First-principles data

1. hexagonal S2TlY (P63/mmc): HSE theoretical energy gap 1.79 eV
2. γ-Br3CsSn: GGA-PBE density ρ 4.04 g/cm^3, energy relative to competing phases -23 meV/atom, cohesive energy of the solid 2.85 eV per atom
3. trigonal CaMg2Mn6P6 (P-3m1): r²SCAN+rVV10 theoretical energy gap 0.00 eV
4. NH4Cl (P4/nmm): GGA-PBE density ρ 1.33 g/cm^3, cohesive energy of the solid 3.25 eV per atom [experiment: NH4Cl (solid, Pm-3m): density 1.5279 g/cm³ (single crystal, 290 K), cohesive energy 1779.4 kJ/mol (298 K)]
5. monoclinic AlFeO8P2 (C2): r²SCAN site magnetic moment (max.) 3.77 μ_B, magnetization 0.00 T, energy by which FM order is favored over the best competing order -8 meV per magnetic atom
6. tetragonal KO8Ti4 (I4/m): r²SCAN (remark: the magnetic order is undecided) site magnetic moment (max.) 0.18 μ_B, magnetization 0.08 T, magnitude of the spin polarization at the Fermi level 100 %, energy by which FM order is favored over the best competing order 4 meV per magnetic atom
7. BiTeBr (Pnma): r²SCAN+D4 formation energy from the elements -0.52 eV per atom [experiment: BiTeBr (P3m1): formation enthalpy -0.4394 eV/atom (298 K, from decomposition vapour pressure data)]
8. tetragonal ClOsTh (P4/nmm): r²SCAN+rVV10 formation energy from the elements -1.00 eV per atom
9. triclinic AlCl3O2S (P-1): r²SCAN+D4 theoretical smallest direct gap 4.45 eV
10. tetragonal CuSi2Zr (P4/nmm): GGA-PBE formation energy from the elements -0.54 eV per atom
11. tetragonal AuORb (I4/mmm): HSE theoretical energy gap 2.76 eV
12. alpha-F3Fe: r²SCAN+U fit to orders, Monte Carlo Néel temperature from energy mapping 378 K [experiment: Néel temperature 363 K (rhombohedral, canted antiferromagnet)]